{"formula": "ordered Sn₀.₁₂₅Si₀.₈₇₅", "sg": "R3m", "case": "neutral Snᵢ, 32-atom cell, Sn-rich", "xc": "DFT-PBEsol", "formation energy E_f [eV]": 2.6}
{"formula": "Li4Mg", "sg": "C2/m", "case": "(100) surface, 6.8 Å film", "xc": "DFT-PBE", "remark": "doubtful: it includes the strain energy of another functional's geometry", "E_surf [J m-2]": 0.6}
{"formula": "TiGeO4", "sg": "Cmmm", "case": "(010) surface, 6.4 Å film", "xc": "DFT-r2SCAN", "ionization potential (IP) [eV]": 8.2}
{"formula": "SnPtS₂Se₂", "case": "freestanding sheet", "xc": "DFT (LDA)", "ionization potential (IP) [eV]": 5.6}
{"formula": "Ti₂AuCuSi₄", "sg": "P-4m2", "case": "Ta_{Ti}, 1 in 8", "xc": "DFT-PBEsol", "DOS near EF (about ±0.4 eV) [states/eV per atom]": 0.404}
{"formula": "HgPSe₃", "sg": "C2/c", "case": "freestanding sheet, 1 layer", "xc": "PBE+D3(BJ)", "formation energy from the elements [eV per atom]": 0.0}
{"formula": "TaNb₂CN₂", "sg": "Immm", "case": "Hf_{Nb}, 10% Hf", "xc": "DFT-PBE", "DOS near EF (about ±0.4 eV) [states/eV per atom]": 0.398}
{"formula": "HfNbN₂(11-20) surface", "sg": "P-6m2", "case": "4.6 Å film", "xc": "PET-OMat-S (machine-learned potential)", "E_surf [J m-2]": 2.1}
{"formula": "Fe₂AsCl", "sg": "P4mm", "xc": "rev-vdW-DF2", "DOS near EF (about ±0.2 eV) [states/eV per atom]": 0.513, "average Fermi velocity [10⁵ m/s]": 2.831, "spin polarisation of the electronic states near the Fermi level [%]": 16.75, "largest local magnetic moment (spin contribution) [μB]": 2.291}
{"formula": "BiSb3Te6", "sg": "Cm", "case": "sheet, 2 layers", "xc": "HSEsol", "computed lowest direct bandgap [eV]": 0.659, "expt.": "bulk BiSb3Te6 (alloy, R-3m): band gap 0.17 eV (FTIR absorption edge)"}
{"formula": "B2 AlRh", "xc": "DFT-r2SCAN", "remark": "doubtful", "DOS near EF (about ±0.4 eV) [states/eV per atom]": 0.265}
{"formula": "In₆PAs₅", "sg": "Cm", "case": "neutral P_{As} (site 4 of 5), 36-atom cell, from the pure elements", "xc": "SevenNet-0+D3(BJ) (machine-learned potential)", "formation energy E_f [eV]": 0.0}
{"formula": "AgCuAl2", "sg": "P2/m", "xc": "DFT-PBE", "a-axis lattice constant [angstrom]": 4.614, "unit cell dimension b [angstrom]": 2.920, "cell length c [angstrom]": 4.898}
{"formula": "FeNiB₂", "case": "slab model of the (010) surface, about 9 Å thick (on the ordered crystal's own axes), with Co for the outermost Fe", "xc": "DFT-PBE", "DOS near EF (about ±0.2 eV) [states/eV per atom]": 0.488}
{"formula": "ordered Hf₀.₅Ti₀.₅N(110) surface", "sg": "P4/mmm", "case": "6.6 Å film", "xc": "DFT (LDA)", "DOS near EF (about ±0.2 eV) [states/eV per atom]": 0.420}
{"formula": "WSnTe2Se2", "sg": "P-1", "xc": "DFT (LDA)", "DOS near EF (about ±0.4 eV) [states/eV per atom]": 0.510}